Formula	Symmetry	System	Method	Result	observed
monoclinic AgCd$_2$GaS$_4$	P2	-	DFT (r2SCAN)	formation energy -0.69 eV/atom	-
rhombohedral Al$_3$Co$_3$Si	R-3m	-	DFT (r2SCAN)	current spin polarization (I$_{maj}$ − I$_{min}$)/(I$_{maj}$ + I$_{min}$) 28 %; lowest Drude plasma frequency in any crystal direction 5.37 eV; ω$_p$ (maximum over directions) 5.49 eV; electron mean free path–resistivity product λρ_0 10.7 10⁻¹⁶ Ω m²; (ρλ)_min (best transport axis) 10.6 10⁻¹⁶ Ω m²; ρλ along the worst axis 10.8 10⁻¹⁶ Ω m²	-
hexagonal AsNb	P-6m2	(10-10) surface plane	DFT (r2SCAN)	γ$_{surf}$ 2.18 J/m2	-
CuSn2Sb3	P-3m1	-	r2SCAN+rVV10	mean atomic volume 25.3 Å³ per atom	-
orthorhombic BNTi$_2$	Cmcm	-	DFT (r2SCAN)	elongation ratio of the Wulff shape 1.03; flatness of the equilibrium crystal habit 1.027; surface area fraction of the dominant form on the equilibrium crystal shape 68 %; weighted surface energy of the Wulff shape 2.12 J/m2; nanoparticle formation energy (size 5 nm) -1.257 eV/atom	-
orthorhombic Co$_4$Gd$_3$Ge$_4$	Immm	-	DFT (r2SCAN)	net magnetic moment μ 0.00 μB per atom	-
tetragonal BiNi$_2$Y$_5$	I4/mcm	-	DFT (r2SCAN)	mass per unit volume 6.39 g/cm3; E$_{hull}$ (compound itself excluded from the hull) 24 meV/atom; atomisation energy per atom 4.50 eV/atom; N(E$_F$) 0.85 per eV per atom	-
FeB-type TiSi	Pnma	-	DFT (PBEsol)	elastic shear modulus 105 GPa; modulus of elasticity in tension 258 GPa	Young's modulus 255 GPa (polycrystal, nanoindentation at 50 mN)